{"compound": "tetragonal Co2RuSi2", "space_group": "I4/mmm", "system": "+1% biaxial strain in the (001) plane", "method": "DFT-r2SCAN", "remark": "without LO-TO splitting", "highest phonon wavenumber at q = 0 (without LO–TO splitting) [cm-1]": 542}
{"compound": "monoclinic Ti4InGa", "space_group": "C2/m", "method": "DFT-PBEsol", "Debye characteristic temperature from elastic data [K]": 399.2}
{"compound": "tetragonal V8Au", "space_group": "I4/mmm", "system": "-2% biaxial strain in the (001) plane", "method": "DFT-PBEsol", "average volume per atom [Å3/atom]": 13}
{"compound": "tetragonal CuMgZnAlS4", "space_group": "I-4", "method": "r²SCAN+D3(BJ)-ATM", "electron effective mass [mₑ]": 0.24}
{"compound": "CaInPd2", "space_group": "P4/mmm", "method": "PET-OMAD-S (machine-learned potential)", "transverse wave speed c_T in a polycrystalline solid [km/s]": 1.753, "Debye characteristic temperature from elastic data [K]": 223.0}
{"compound": "B2 TiRu", "method": "PET-OMAD-S (machine-learned potential)", "average volume per atom [Å3/atom]": 14, "lab value": "volume = 14.42 Å³/atom (diffraction)"}
{"compound": "cubic cadmium monoxide", "space_group": "Fm-3m", "system": "-1.2% biaxial strain in the (001) plane", "method": "HISS", "remark": "without LO-TO splitting", "highest phonon wavenumber at q = 0 (without LO–TO splitting) [cm-1]": 293, "lab value": "unstrained CdO (rocksalt, Fm-3m): highest zone-centre phonon = 262 cm⁻¹ (infrared measurements)"}
{"compound": "Co2HfGa", "space_group": "P4/mmm", "system": "+3% biaxial strain in the (001) plane", "method": "LAK", "DOS within ~0.2 eV of E_F [states/eV per atom]": 0.230, "avg. Fermi velocity v_F [10⁵ m/s]": 4.904, "spin polarization near E_F [%]": 88.79, "largest single-site spin moment (m_max) [μ_B]": 0.926}
{"compound": "triclinic Cu2TlAlSeS3", "space_group": "P1", "method": "DFT-r2SCAN", "ρ_calc [g/cm^3]": 5.268, "nearest-neighbor distance averaged over all atoms [angstrom]": 2.335, "a [angstrom]": 5.519, "unit-cell parameter b [angstrom]": 5.521, "cell parameter along the c axis [angstrom]": 6.743, "average distance d_avg from Se to the 4 nearest atoms [angstrom]": 2.491}
{"compound": "rhombohedral dibismuth triselenide", "space_group": "R-3c", "method": "DFT-PBEsol", "average volume per atom [Å3/atom]": 31, "lab value": "Bi2Se3 (R-3m): volume = 28.38 Å³/atom (diffraction)"}
{"compound": "monoclinic In2Ga2STeSe2", "space_group": "Pm", "method": "r²SCAN+rVV10", "remark": "doubtful: it includes the strain energy of another functional's geometry", "enthalpy of mixing ΔH_mix from the Pm end members In2Ga2SSe3 and In2Ga2STe3 [meV/atom]": 8.185}
{"compound": "rocksalt aluminium nitride", "method": "PET-OMAD-S (machine-learned potential)", "lattice thermal conductivity (κ_xx + κ_yy + κ_zz)/3 at 300 K [W m⁻¹ K⁻¹]": 61.80, "isotropic average of the lattice thermal conductivity tensor at 300 K in the absence of isotopic disorder [W m⁻¹ K⁻¹]": 61.85, "lab value": "AlN (2H, P63mc): thermal conductivity = 2.85 W/(cm K)"}
{"compound": "trigonal Pb5SnTe6", "space_group": "P-3m1", "method": "DFT-PBEsol", "K_0 [GPa]": 45}
{"compound": "zincblende SiGe", "method": "DFT-PBEsol", "remark": "without LO-TO splitting", "highest phonon wavenumber at q = 0 (without LO–TO splitting) [cm-1]": 406, "lab value": "Si0.5Ge0.5 (diamond-type random alloy, Fd-3m): highest zone-centre phonon = 490 cm⁻¹ (film, 300 K, Raman scattering)"}
{"compound": "hexagonal KCaSb", "space_group": "P63/mmc", "method": "DFT-r2SCAN", "remark": "without LO-TO splitting", "highest phonon wavenumber at q = 0 (without LO–TO splitting) [cm-1]": 176}
{"compound": "zircon-type lutetium(III) phosphate", "system": "+3% uniaxial strain along [001]", "method": "DFT-r2SCAN", "average transverse strain [%]": -0.946}
{"compound": "tetragonal Ag2SiSn", "space_group": "P4/mmm", "method": "DFT-r2SCAN", "DOS within ~0.2 eV of E_F [states/eV per atom]": 0.330, "free-carrier plasma energy averaged over all directions [eV]": 8.647, "ħω_p,ab [eV]": 9.134, "intraband plasma energy for polarisation parallel to the c axis [eV]": 7.579, "(ρλ)_avg over directions [10⁻¹⁶ Ω m²]": 8.901, "in-plane ρλ product [10⁻¹⁶ Ω m²]": 7.926}
{"compound": "CaGeTe2", "space_group": "R-3m", "system": "at 2 GPa", "method": "DFT-PBEsol", "average volume per atom [Å3/atom]": 28}
{"compound": "orthorhombic barium disulfide", "space_group": "Immm", "method": "MACE-MPA-0+D3(BJ) (machine-learned potential)", "remark": "without LO-TO splitting", "highest phonon wavenumber at q = 0 (without LO–TO splitting) [cm-1]": 451, "lab value": "BaS2 (C2/c): highest zone-centre phonon = 474 cm⁻¹ (nanostructure, Raman)"}
{"compound": "monoclinic ZrSnSe4", "space_group": "C2/m", "method": "DFT-r2SCAN", "DOS within ~0.2 eV of E_F [states/eV per atom]": 0.169}
{"compound": "tetragonal Ti4RhAu", "space_group": "P4/mmm", "method": "MACE-MPA-0 (machine-learned potential)", "Hill shear modulus [GPa]": 65.34, "modulus of elasticity (Hill average) [GPa]": 172.9, "C11 [GPa]": 239.9, "C12 [GPa]": 112.5, "C13 [GPa]": 135.9, "C33 [GPa]": 216.6}
{"compound": "tetragonal SrSnSSe", "space_group": "P4/mmm", "method": "DFT-r2SCAN", "formation energy per atom [eV/atom]": -1.4}
{"compound": "triclinic zinc metasilicate", "space_group": "P-1", "method": "MACE-MPA-0 (machine-learned potential)", "Hill shear modulus [GPa]": 28.58, "modulus of elasticity (Hill average) [GPa]": 75.42, "ν_H": 0.320, "polycrystalline longitudinal sound velocity [km/s]": 5.466, "transverse wave speed c_T in a polycrystalline solid [km/s]": 2.815, "Debye characteristic temperature from elastic data [K]": 398.8}
{"compound": "BN", "space_group": "F-43m", "system": "+1.2% uniaxial strain along [001]", "method": "HISS", "computed band gap [eV]": 6.5, "lab value": "unstrained BN (zincblende, F-43m): band gap = 6.4 eV (300 K, indirect)"}